DFT results

- PbNb2O6 [R3, No. 146]: PET-OMAD-S (machine-learned potential) volume 13.6 Å³/atom; vs experiment: PbNb2O6 (R3m): volume 13.62 Å³/atom (diffraction)
- MgZn3O4 [Cm, No. 8]: PET-MAD-S 1.6 (machine-learned potential) volume 11.8 Å³/atom
- Y3Sc2InN6 [P2/m, No. 10], +1.5% uniaxial strain along [100]: PET-OMat-S+D3(BJ) (machine-learned potential) volume 13.2 Å³/atom
- Ni4GeSi3 [Pm, No. 6]: PET-OMat-S (machine-learned potential) volume 12.5 Å³/atom
- Pb2CGe [Cm, No. 8]: PET-MAD-S 1.6 (machine-learned potential) volume 24.5 Å³/atom
- Hg2Sb2Te5 [P-3m1, No. 164]: PBE+D3(BJ) volume 29.4 Å³/atom
- GeC [P-6m2, No. 187]: GFN1-xTB (tight binding) volume 11.3 Å³/atom
- AlB2N3 [P-3m1, No. 164]: PBE+D3(BJ) volume 10.8 Å³/atom
- NiPdAs [P-62m, No. 189]: DFT-PBEsol volume 13.7 Å³/atom
- CdZnS2 [P3m1, No. 156]: PET-OMat-S (machine-learned potential) volume 23.1 Å³/atom
- GaAlP2 [Pmc21, No. 26], +2.4% uniaxial strain along [001]: GFN1-xTB (tight binding) volume 22.3 Å³/atom
- Sn [P63/mmc, No. 194]: DFT (LDA) volume 33.5 Å³/atom; vs experiment: Sn (I41/amd): volume 27.06 Å³/atom (298 K, diffraction)
- In2Ga3AlSb6 [P3m1, No. 156]: PET-MAD-S 1.6 (machine-learned potential) volume 31.0 Å³/atom
- MoSSe [P-6m2, No. 187]: PBE+D3(BJ) volume 18.4 Å³/atom
- TiVGe4 [F222, No. 22]: DFT (LDA) volume 14.5 Å³/atom
- FeNiB [Fmmm, No. 69]: DFT-PBE volume 9.0 Å³/atom
- SrGa2 [P6/mmm, No. 191]: SevenNet-0 (machine-learned potential) volume 26.4 Å³/atom
- CrCS [Pmn21, No. 31], -1% uniaxial strain along [001]: PET-MAD-S 1.6 (machine-learned potential) volume 11.0 Å³/atom
- Cd4SSeTe2 [Pm, No. 6], at 1 GPa: MACE-MPA-0 (machine-learned potential) volume 31.6 Å³/atom
- ScAlTe2H2 [Pmm2, No. 25], at 16 GPa: DFT-PBEsol volume 13.7 Å³/atom
- Sn2Ge3C7 [P3m1, No. 156]: DFT-PBEsol volume 12.5 Å³/atom
- CuZnO2 [P-6m2, No. 187]: MACE-MPA-0 (machine-learned potential) volume 11.4 Å³/atom
- Bi2O2Te [I4/mmm]: DFT-PBE volume 20.8 Å³/atom
- SnSiO4 [Cmmm], -4.5% biaxial strain in the (100) plane: DFT-PBE volume 9.6 Å³/atom